First-principles data

Formula, Symmetry, Case, Method, Remark, Result, measured
La2Pd2O5 (lanthanum palladium oxide), P4_2/m, -, DFT-r2SCAN, -, mean electronic dielectric constant ε∞ 6.573; long-wavelength refractive index n∞ averaged over polarisation directions 2.564, -
PbCd3Se4 (lead cadmium selenide), I-42m, -, DFT-PBEsol, -, mean electronic dielectric constant ε∞ 7.597; long-wavelength refractive index n∞ averaged over polarisation directions 2.756, -
LaAgCdP2 (lanthanum silver cadmium phosphide), P3m1, -, DFT-PBEsol, doubtful, "mean electronic dielectric constant ε∞ 16.79; average κL at 300 K 3.338 W/m-K; κL (⊥ c, 300 K) 4.021 W/m-K; lattice thermal conductivity parallel to c (300 K) 1.974 W/m-K; direction-averaged lattice contribution to the thermal conductivity at 300 K with every element isotopically pure 3.366 W/m-K; long-wavelength refractive index n∞ averaged over polarisation directions 4.098", -
rhombohedral AlLaO3, R-3c, -, r2SCAN+D3(BJ), -, mean electronic dielectric constant ε∞ 4.405; long-wavelength refractive index n∞ averaged over polarisation directions 2.099; ne − no -0.011, "electronic permittivity = 4.51 (perovskite, single crystal, FTIR reflectivity with factorized TO-LO fit), refractive index = 2 (at 1240 nm, spectroscopic ellipsometry)"
orthorhombic TaLaO4, -, +2% uniaxial strain parallel to [010], r2SCAN+D3(BJ), -, mean electronic dielectric constant ε∞ 4.672; long-wavelength refractive index n∞ averaged over polarisation directions 2.161, "unstrained TaLaO4 (monoclinic P21/c): electronic permittivity = 4.63 (ceramic, 300 K, infrared reflectivity fit)"
BaPb3Se4 (barium lead selenide), Cmmm, fixed BaPb3S4 cell, DFT-r2SCAN, doubtful, mean electronic dielectric constant ε∞ 12.82; long-wavelength refractive index n∞ averaged over polarisation directions 3.580, -
B2CS, I-42d, -, DFT-PBEsol, doubtful, mean electronic dielectric constant ε∞ 7.880; long-wavelength refractive index n∞ averaged over polarisation directions 2.807, -
InAgCsFrCl6, F-43m, -, DFT-PBEsol, doubtful, mean electronic dielectric constant ε∞ 4.053; long-wavelength refractive index n∞ averaged over polarisation directions 2.013, -
cubic Hf3N4, -, -, DFT-PBEsol, doubtful, mean electronic dielectric constant ε∞ 11.66; long-wavelength refractive index n∞ averaged over polarisation directions 3.415, -
ZnSnAs2 (zinc tin arsenide), P-4m2, fixed ZnSnP2 cell, DFT-r2SCAN, doubtful, mean electronic dielectric constant ε∞ 12.31; long-wavelength refractive index n∞ averaged over polarisation directions 3.509, unstrained ZnSnAs2 (I-42d): electronic permittivity = 13 (in the basal plane)
BaSrAgBi, F-43m, -, HLE16, doubtful, mean electronic dielectric constant ε∞ 25.34; long-wavelength refractive index n∞ averaged over polarisation directions 5.034, -
K2Se2P2TeS, P1, -, DFT-PBEsol, -, mean electronic dielectric constant ε∞ 5.440; long-wavelength refractive index n∞ averaged over polarisation directions 2.332, -